First-principles data

tetragonal SbSiZr (I4/mmm) was studied in r2SCAN, where its calculated electronic band gap equals 0.00 eV.

Within HSE06, cubic Fe4NpP12 (Im-3) is found to have a calculated electronic band gap of 0.63 eV.

trigonal Cs2H3In (P-3m1) was studied in HSEsol, where its calculated electronic band gap equals 1.33 eV.

tetragonal H4O20Si9 (I-4) was studied in r2SCAN+rVV10, where its calculated electronic band gap equals 6.36 eV.

hexagonal BaK2Sb2Sr (P-6m2) was studied in DD-RSH-CAM with spin-orbit coupling, where its calculated electronic band gap equals 1.04 eV.

Sr3CoPdO5 (C2/c) was studied in r2SCAN+U, where its calculated electronic band gap equals 1.73 eV.

Within r2SCAN+rVV10, hexagonal IIrLa (P6_3/mmc) is found to have a calculated electronic band gap of 0.00 eV.

In experiments on NaYS2 (R-3m), the band gap is 4.01 eV (doped, band edge in photoluminescence excitation). Within HSE06, NaYS2 (P63mc) is found to have a calculated electronic band gap of 3.35 eV.

Within HSE06, tetragonal CoF3 (I4/mcm) is found to have a calculated electronic band gap of 4.08 eV.

Measurements on Ba2BiNbO6 (double perovskite, R-3) find a band gap of 2.8 eV (film, 300 K, UV-vis-NIR absorption). rhombohedral Ba2BiNbO6 (R-3) was studied in HSE06, where its calculated electronic band gap equals 3.15 eV.

Within r2SCAN+rVV10, monoclinic BrClHg (P2_1/c) is found to have a calculated electronic band gap of 2.66 eV.

orthorhombic Ca2CuLa (Pnma) was studied in PBE, where its calculated electronic band gap equals 0.00 eV.